Simulation summary

rutile iridium(IV) oxide was studied in DFT-r2SCAN, where its mean atomic volume equals 10.6 Å³/atom. As measured, it has a volume of 10.68 Å³/atom (diffraction). Within DFT-HSE06, Pd<sub>9</sub>WMg<sub>2</sub> (P4/mmm, No. 123) is found to have a mean atomic volume of 15.1 Å³/atom. Sr<sub>2</sub>SI<sub>2</sub> (C2/m, No. 12) was studied in vdW-DF-C09, where its mean atomic volume equals 35.6 Å³/atom. Within DFT-PBEsol, In<sub>2</sub>B<sub>2</sub>PAs<sub>3</sub> (P-4m2, No. 115) is found to have a mean atomic volume of 19.4 Å³/atom. PdRhScY (Imm2, No. 44) was studied in BEEF-vdW, where its mean atomic volume equals 19.5 Å³/atom. Within SevenNet-l3i5 (machine-learned potential), Nb5Au (Cmmm) is found to have a mean atomic volume of 18.3 Å³/atom. Within DFT-PBEsol, Pb<sub>3</sub>SnOs<sub>4</sub>V<sub>4</sub>Li<sub>4</sub> (P-43m, No. 215) is found to have a mean atomic volume of 15.1 Å³/atom. ZnVO3 (Cmcm) was studied in PET-OMat-S (machine-learned potential), where its mean atomic volume equals 14.6 Å³/atom. Within DFT-r2SCAN, Al<sub>2</sub>CoRh (Fm-3m, No. 225) is found to have a mean atomic volume of 12.3 Å³/atom. Zr6Zn5In (Immm) was studied in SevenNet-l3i5 (machine-learned potential), where its mean atomic volume equals 19.3 Å³/atom. Hf<sub>4</sub>Te<sub>3</sub>SH<sub>4</sub>Br<sub>4</sub> (R3m, No. 160) was studied in r²SCAN+D3(BJ), where its mean atomic volume equals 20.1 Å³/atom. ZrTeSe4 (P2/m) was studied in DFT (LDA), where its mean atomic volume equals 25.6 Å³/atom. rock-salt GaP (Fm-3m) was studied in GFN1-xTB (tight binding), where its mean atomic volume equals 18.6 Å³/atom. Measurements on GaP (F-43m) find a volume of 20.24 Å³/atom (diffraction). VTiGe (P4/nmm, No. 129) was studied in r²SCAN+rVV10, where its mean atomic volume equals 14.8 Å³/atom. Hg2ZnS3 (Cmc21) was studied in Stillinger-Weber (force field), where its mean atomic volume equals 23.2 Å³/atom. Bi<sub>2</sub>MgBaO<sub>5</sub> (Immm, No. 71) was studied in DFT-PBEsol, where its mean atomic volume equals 14.7 Å³/atom.